Simulation summary

When FeNaO2 (C2/m) (under biaxial strain of -2% in the (001) plane) is calculated with CHGNet 0.3.0+D3(BJ) (machine-learned potential) (remark: doubtful), the volume is 10 Å³/atom. Experimentally, unstrained FeNaO2 (Pna21) has a volume of 13.60 Å³/atom (diffraction).
When ordered SnS0.5Se0.5 (R-3m) is calculated with PBE, the density is 5.486 g/cm³, the mean distance to the nearest neighbour is 2.957 Å, the lattice constant a is 4.211 Å, the lattice constant c is 20.60 Å and the mean distance from the Sn site to its 6 nearest neighbours is 2.977 Å.
We ran rigid-ion Morse (force field) on hexagonal Gd2O3 and found that its volume is 15 Å³/atom. Experiment gives Gd2O3 (Ia-3) a volume of 15.70 Å³/atom (diffraction).
We ran PBE on NbTaN (P3m1) and found that its elastic constant C13 is 193.6 GPa, its elastic constant C33 is 416.8 GPa, its elastic constant C44 is 112.9 GPa, its Drude plasma energy (mean over directions) is 5.845 eV, its Drude plasma energy (in the basal plane) is 5.613 eV and its Drude plasma energy (along c) is 6.284 eV.
We ran r2SCAN on Li2KInF6 (Fm-3m) and found that its hole mass (harmonic mean over directions) is 1.974 m_e.
When RuZrCa2O6 (C2/m) is calculated with WC, the density of states within about 0.2 eV of the Fermi level is 0.301 states/eV per atom, the spin polarisation near the Fermi level is -99.55 % and the largest spin moment on one atom is 1.353 μB.
We ran GLLB-SC on a two-dimensional crystal of In2BaTe4 and found that its hole mass (harmonic mean over directions) is 0.365 m_e.
We ran PBEsol on Mo3VC2 (Pc) (under biaxial strain of +1% in the (001) plane) and found that its density of states within about 0.4 eV of the Fermi level is 0.585 states/eV per atom, its energy relative to the unstrained cell is 3.632 meV/atom and its mean in-plane stress, positive in tension is 5.106 GPa.
We ran GFN1-xTB (tight binding) on ordered GaP0.75As0.25 (Amm2) and found that its shear modulus (Hill average) is 35.61 GPa, its Young's modulus (Hill average) is 90.63 GPa, its Poisson's ratio (Hill average) is 0.273, its Vickers hardness (empirical estimate) is 5.377 GPa, its longitudinal speed of sound in a polycrystal is 5.296 km/s and its transverse speed of sound in a polycrystal is 2.961 km/s.
We ran Stillinger-Weber (force field) on ordered ZnSe0.5Te0.5 (P-4m2) (+2% strain applied along the [110] axis) (remark: without LO-TO splitting) and found that its top optical phonon is 312 cm-1.
When simple cubic Bi is calculated with PBEsol, the volume is 33 Å³/atom. Experiment gives Bi (R-3m) a volume of 35.07 Å³/atom (78 K, diffraction).
When PdHfSe4 (P2/m) is calculated with rev-vdW-DF2, the energy of formation is -0.8 eV/atom.
When TiBa2Si2O8 (P4bm) (under biaxial strain of +3% in the (001) plane) is calculated with MACE-MPA-0 (machine-learned potential), the energy relative to the unstrained cell is 18.03 meV/atom and the mean in-plane stress, positive in tension is 6.205 GPa.
We ran PBE0 on Sn3HfO8 (Pm) and found that its theoretical smallest direct gap is 4.705 eV.
When Co4SiP8 (I41/a) is calculated with PBE, the largest spin moment on one atom is 0.000 μB.
We ran PET-OMat-S (machine-learned potential) on a two-dimensional crystal of PbSe (uniaxial strain of -1% in the sheet plane, transverse to the shortest primitive vector) and found that its energy relative to the unstrained cell is 0.468 meV/atom and its uniaxial stress, positive in tension is -0.306 N/m.
When ZrTe2 (Cmce) is calculated with PBE+D3(BJ), the volume is 29 Å³/atom.
We ran PBEsol on B2 AgZn and found that its density of states within about 0.2 eV of the Fermi level is 0.240 states/eV per atom, its mean Fermi velocity is 14.13 10⁵ m/s, its shear modulus (Hill average) is 28.36 GPa, its Young's modulus (Hill average) is 78.68 GPa, its elastic constant C11 is 124.9 GPa and its elastic constant C12 is 112.3 GPa. Experimentally, it has a C11 of 101.9 GPa (ultrasonic pulse-echo data of Matsuo 1980).
When PtTiSi (F-43m) (cell parameters taken from TiNiSi) is calculated with PBEsol, the shear modulus (Hill average) is 88.17 GPa, the Young's modulus (Hill average) is 244.4 GPa, the elastic constant C11 is 435.8 GPa, the elastic constant C12 is 316.8 GPa and the elastic constant C44 is 114.8 GPa.
We ran PBEsol on BaSr2Hf3O9 (P-3m1) (on the lattice of BaSr2Ti3O9) and found that its hole mass (harmonic mean over directions) is 0.548 m_e.
We ran PET-OMat-S (machine-learned potential) on ordered Sn0.125Si0.875 (P-4m2) (cell parameters taken from GeSi7) and found that its shear modulus (Hill average) is 49.22 GPa, its Young's modulus (Hill average) is 126.8 GPa, its elastic constant C11 is 174.1 GPa, its elastic constant C12 is 49.94 GPa, its elastic constant C13 is 75.80 GPa and its elastic constant C33 is 144.9 GPa.
When Sn3As4 (P63/m) is calculated with PBE, the energy of formation is 0.1 eV/atom.
We ran GW (G₀W₀@LDA) on PbSnBr4 (P2/m) and found that its theoretical smallest direct gap is 3.249 eV.
We ran MACE-MPA-0 (machine-learned potential) on Cd2YNbO6 (Cc) and found that its volume is 15 Å³/atom.